* Na2AlBC2 (P-6m2, #187), at 2 GPa: PET-MAD-S 1.6 (machine-learned potential) (remark: without LO-TO splitting) top zone-centre optical mode 1007 1/cm
* Zn3SeTe2 (I-4m2), -1.2% uniaxial strain along [001]: Stillinger-Weber (force field) strain energy 0.663 meV per atom, uniaxial tensile stress (negative in compression) -0.663 GPa
* AuAg3 (Cmmm, #65), under +2.4% shear between [010] and [100]: DFT-LDA avg. NN distance rNN 2.817 Å, minimum distance from Au to its nearest neighbors 2.817 Å, longest Au bond length in the first coordination shell 2.865 Å
* Ca3TiCP2 (P-6m2): SevenNet-l3i5 (machine-learned potential) B0 68 GPa
* Te2GeO6 (P2_1/c, #14), +3% strain along the [001] axis, no transverse cell relaxation: DFT (PBEsol) avg. NN distance rNN 1.902 Å, minimum distance from Ge to its nearest neighbors 1.897 Å, longest Ge bond length in the first coordination shell 1.914 Å
* GaAlNP (P3m1, #156), (0001)-plane biaxial strain: +2%, cell clamped out of plane: PET-OMAD-S+D3(BJ) (machine-learned potential) (remark: without LO-TO splitting) top zone-centre optical mode 530 1/cm
* K4PbP2 (R-3m): DFT (PBEsol) wavenumber of the lowest-lying optical phonon at the Brillouin zone centre (negative if imaginary) -120.1 1/cm
* InNO3 (R3m, #160), using the AgNO3 cell parameters: DFT (PBEsol) Voigt–Reuss–Hill shear modulus 8.93 GPa, modulus of elasticity (Hill average) 24.64 GPa, Hill-averaged Poisson ratio 0.380, polycrystalline longitudinal sound velocity 3.159 km/s, aggregate shear-wave velocity VS 1.390 km/s, ΘD (elastic) 200.2 K
* Mo2WN3 (Cmc2_1, #36), using the Mo2CrN3 cell parameters: DFT (PBEsol) avg. NN distance rNN 2.104 Å, average nearest-neighbor distance at the 6-coordinate W site 2.106 Å
* SnSiO4 (Cmmm, #65), (001)-plane biaxial strain: -3%, cell clamped out of plane: DFT (PBE) wavenumber of the lowest-lying optical phonon at the Brillouin zone centre (negative if imaginary) 97.82 1/cm, mean high-frequency relative permittivity 3.982
* Ag2Cu2Al (R3m, #160), -1.6% equibiaxial strain in (0001): r2SCAN meta-GGA electronic DOS in a window of about ±0.2 eV centered on the Fermi energy 0.270 states/eV per atom
* high quartz (SiO2), uniaxial [1-100] strain of -4.5%: DFT (PBEsol) calculated minimum direct energy gap 5.582 eV; vs expt.: unstrained SiO2 (P42/mnm): optical gap = 8.75 eV (single crystal, 290 K, optical absorption threshold)
* h-BN (P63/mmc), +2% biaxial strain in the (0001) plane, other dimensions held: HSE06@PBE calculated minimum direct energy gap 4.658 eV; vs expt.: BN (hexagonal (h-BN), P63/mmc): smallest direct gap = 6.45 eV (film, doped, 300 K, photocurrent excitation spectroscopy)
* 19H-SiC, +2% equibiaxial strain in (10-10): r2SCAN meta-GGA strain energy 14.22 meV per atom, average in-plane stress (tensile positive) 10.76 GPa
* AgBr (F-43m, #216): GFN1-xTB (tight binding) volume per atom 32 Å³ per atom; vs expt.: AgBr (Fm-3m): volume = 24.07 Å³/atom (diffraction)
* TaCo3 (R-3m, #166), uniaxial [0001] strain of +1.5%: DFT (PBE) mean transverse strain ε_trans -0.345 %
* ZrS2 (P-3m1, #164): DFT (PBEsol) calculated band gap 0.6 eV; vs expt.: band gap = 1.82 eV
* SnCSi2O8 (Cmmm, #65): r2SCAN meta-GGA (remark: without LO-TO splitting) top zone-centre optical mode 973 1/cm
* ScIn3Al2N6 (P3m1): DFT (PBEsol) calculated band gap 0.8 eV
* Nb3MoRu5Co3 (Pmm2, #25): DFT-LDA volume per atom 13 Å³ per atom
* TiVO3 (R3c, #161): PBE+U magnetic moment 0.6 μB per atom
* MnCu5 (P2/m): DFT (PBE) minimum distance from Cu to its nearest neighbors 2.558 Å, longest Cu bond length in the first coordination shell 2.618 Å
* GaAlAsSb (P3m1, #156): GW (G0W0@PBE) calculated band gap 0.8 eV
* HfSiO4 (F-43m, #216): r2SCAN meta-GGA volume per atom 23 Å³ per atom; vs expt.: HfSiO4 (I41/amd): volume = 10.73 Å³/atom (diffraction)
* MgZnSn2O6 (R3, #146): DFT-LDA B0 172 GPa
* V2SSe3 (P-3m1, #164): DFT (PBE) (remark: doubtful: it includes the strain energy of another functional's geometry) formation energy -0.7 eV atom⁻¹
* WRu3 (P6_3/mmc, #194): rSCAN electronic DOS in a window of about ±0.2 eV centered on the Fermi energy 0.993 states/eV per atom
* Sr2BiTaO6 (P4/mmm, #123), at 6 GPa: DFT (PBE) volume strain εV -4.551 %
* TiSiO4 (P63mc): DFT (PBE) ρ 1.850 g/cm3, avg. NN distance rNN 1.662 Å, lattice parameter a 5.624 Å
* CuInSe2 (Fdd2, #43): DFT (PBE) lattice parameter a 8.304 Å, length of lattice vector b 8.306 Å, unit cell dimension c 11.80 Å, ρ 5.489 g/cm3, avg. NN distance rNN 2.500 Å; vs expt.: CuInSe2 (I-42d): density = 5.75 g/cm³
* Zn2Hg6SeSTe6 (R3m, #160): PET-OMat-S (machine-learned potential) volume per atom 33 Å³ per atom
* NaLiAs2F12 (R-3m, #166): DFT (PBE) (remark: doubtful) hole effective mass mh* harmonically averaged over directions 4.899 m_e